Computed values

wurtzite GaN
functional: PET-MAD-S 1.6 (machine-learned potential)
c$_{44}$: 93.92 GPa
Hill-averaged Poisson ratio: 0.257
H$_V$ (empirical estimate): 16.55 GPa
speed of sound (longitudinal, polycrystalline): 7.401 km s⁻¹
polycrystalline transverse sound velocity: 4.234 km s⁻¹
elastic Debye temperature θ$_D$: 622.8 K
experiment: C44 = 105 GPa (wurtzite, single crystal, bulk), Poisson's ratio = 0.183 (298 K), Vickers hardness = 12 GPa, longitudinal speed of sound = 8 km/s (wurtzite), transverse speed of sound = 4.444 km/s (single crystal, average of measured single-crystal elastic constants), Debye temperature = 600 K (298 K)

trigonal CdHgZn$_2$S$_4$ (space group #156)
functional: PET-MAD-S 1.6 (machine-learned potential)
c$_{44}$: 17.18 GPa
Hill-averaged Poisson ratio: 0.354
speed of sound (longitudinal, polycrystalline): 4.191 km s⁻¹
polycrystalline transverse sound velocity: 1.992 km s⁻¹
elastic Debye temperature θ$_D$: 236.2 K

In3Al5P8 (space group P3m1)
functional: PET-MAD-S 1.6 (machine-learned potential)
c$_{44}$: 32.41 GPa
Hill-averaged Poisson ratio: 0.276
H$_V$ (empirical estimate): 5.970 GPa
speed of sound (longitudinal, polycrystalline): 6.165 km s⁻¹
polycrystalline transverse sound velocity: 3.428 km s⁻¹
elastic Debye temperature θ$_D$: 403.0 K

tetragonal Sr$_3$HfMoO$_7$ (space group #107)
functional: MACE-MPA-0 (machine-learned potential)
c$_{44}$: 55.66 GPa

rhombohedral Mg$_2$SnGeO$_6$ (space group #146)
functional: rigid-ion Morse (force field)
c$_{44}$: 57.77 GPa
Hill-averaged Poisson ratio: 0.294
speed of sound (longitudinal, polycrystalline): 7.188 km s⁻¹
polycrystalline transverse sound velocity: 3.885 km s⁻¹
elastic Debye temperature θ$_D$: 586.5 K

hexagonal LaYRh$_6$Al$_4$ (space group #191)
functional: PET-OMat-S (machine-learned potential)
c$_{44}$: 67.58 GPa
Hill-averaged Poisson ratio: 0.279
speed of sound (longitudinal, polycrystalline): 5.509 km s⁻¹
polycrystalline transverse sound velocity: 3.049 km s⁻¹
elastic Debye temperature θ$_D$: 390.4 K

tetragonal Mo$_5$Co$_3$Pt$_2$ (space group #123)
functional: MACE-MPA-0 (machine-learned potential)
c$_{44}$: 140.7 GPa

rhombohedral Ge$_2$SSe (space group #166)
functional: LDA
c$_{44}$: 77.32 GPa
Hill-averaged Poisson ratio: 0.209
speed of sound (longitudinal, polycrystalline): 5.221 km s⁻¹
polycrystalline transverse sound velocity: 3.167 km s⁻¹
elastic Debye temperature θ$_D$: 384.4 K

trigonal TaTi$_2$C$_2$N (space group #164)
functional: PET-OMAD-S (machine-learned potential)
c$_{44}$: 199.4 GPa
Hill-averaged Poisson ratio: 0.235
speed of sound (longitudinal, polycrystalline): 7.558 km s⁻¹
polycrystalline transverse sound velocity: 4.446 km s⁻¹
elastic Debye temperature θ$_D$: 679.7 K

tetragonal Mn$_6$SnGeC$_2$ (space group #123)
functional: SevenNet-0 (machine-learned potential)
c$_{44}$: 22.52 GPa

tetragonal IrCuAl$_2$ (space group #123)
functional: PET-OMat-S (machine-learned potential)
c$_{44}$: 99.67 GPa

tetragonal YScN$_2$ (space group #123)
functional: LDA
c$_{44}$: 147.2 GPa